Calculations on interstitial In in Ni5B2 in C2/c with r²SCAN (remark: with the framework broken) yield a binding energy of one added In atom of -3.85 eV. With r2SCAN+rVV10, against HSE06's band edges, we obtain for I on S's site in 2H-WS2 in P63/mmc a defect's donor level, below the conduction-band bottom of 0.41 eV, a defect's acceptor level, above the valence-band top of 1.48 eV and a defect's deepest level, from the nearer band edge of 0.41 eV. Calculations on Cs3TeF in Pm-3m with r2SCAN+rVV10 yield a density of 4.70 g/cm³, an energy above competing phases of -50 meV/atom and a cohesive energy of 3.12 eV/atom. With r2SCAN+rVV10, we obtain for SrZnSe2 in I-42d an electrons' least distance to the next band, among the states near their edge of 0.68 eV, an electron mass in the lightest direction of 0.20 mₑ, an electron mass in the heaviest direction of 0.21 mₑ, a distance from the electrons' edge to the other spin's of 0.00 eV, an electrons' distance to the next band at their edge of 0.81 eV and a holes' least distance to the next band, among the states near their edge of 1.10 eV. Calculations on NaBi5Nb4O18 in Cm with r2SCAN+rVV10 yield a bulk modulus of 77 GPa. With r²SCAN, we obtain for Tm2NpO6 in P4_2/mnm a share of the equilibrium shape on {001} of 0.9 %. With r2SCAN+rVV10, we obtain for the (010) surface of ScIn2 in Cmmm a work function of 3.93 eV. With r2SCAN+rVV10, we obtain for Nb6InBi in Pm-3 a theoretical band gap of 0.00 eV. With r²SCAN, we obtain for pyrochlore Y2V2O7 an elongation of the equilibrium shape of 1, a flatness of the equilibrium shape of 1, a mean surface energy of the equilibrium shape of 0.96 J/m² and a formation energy of a 5 nm particle of -3.156 eV per atom. Calculations on the (111) surface plane of Ba3SeO6 in C2/m with r²SCAN yield a surface energy of 0.62 J/m². Calculations on K4ZnAs2 in R-3m with r²SCAN yield a volume of 36.4 Å³ per atom. In the lab, it shows a volume of 36.67 Å³/atom (293 K, diffraction). With HSE06, we obtain for Ag2ZnSnTe4 in I-4 a theoretical band gap of 0.90 eV. Calculations on the (010) surface of La2Ir3Ge5 in Ibam with r²SCAN yield a work function of 3.84 eV. With r²SCAN, we obtain for V3GeN in Cmcm a density of 6.78 g/cm³, an energy above competing phases of 18 meV/atom, a cohesive energy of 5.34 eV/atom and a states at Fermi level of 0.73 per eV per atom. With r2SCAN+rVV10, we obtain for ferrous molybdate (FeMoO4) in P-1 a bulk modulus of 99 GPa. Calculations on Ba2BiNbO6 in R-3 with HSE06 yield a theoretical least direct gap of 3.19 eV and a theoretical band gap with spin-orbit coupling of 2.74 eV. In experiments on Ba2BiNbO6 (double perovskite, R-3), the smallest direct gap is 3.24 eV (film, UV-vis transmission and reflection) and the band gap is 2.8 eV (film, 300 K, UV-vis-NIR absorption). With HSE06+D3, we obtain for bismite (bismuth sesquioxide) a formation energy of -1.18 eV per atom. Measurements on Bi2O3 (P21/c) find a formation enthalpy of -577.4 kJ/mol (298 K). With r2SCAN+U, we obtain for K4CoMo3O12 in P-1 a magnetic moment of 0.00 μB per atom. With r²SCAN, we obtain for Sc4NiAg3 in P4/mmm a mean energy of a set of vacancies of 1.23 eV. Calculations on LiHfNi4 in F-43m with r2SCAN+rVV10 yield a shear modulus of 82 GPa and a Young's modulus of 213 GPa. Calculations on Ta2N in P-31m with r²SCAN yield an elongation of the equilibrium shape of 1.05, a flatness of the equilibrium shape of 1, a share of the equilibrium shape on its main form of face of 55.4 %, a mean surface energy of the equilibrium shape of 2.65 J/m², a formation energy of a 5 nm particle of -0.752 eV per atom and a sphericity of the equilibrium shape of 0.93. With r²SCAN, we obtain for La24Ti11GeO60 in Pm a formation energy of -3.63 eV per atom. With an optimally tuned hybrid (PBE-based), we obtain for beta-zinc pyrovanadate a tuned share of exact exchange at short range of 20.4 % and a spread of the Wannier function that it's tuned on of 1.00 Å². Calculations on ThS in Fm-3m with r²SCAN yield a magnetic moment of 0.00 μB per atom.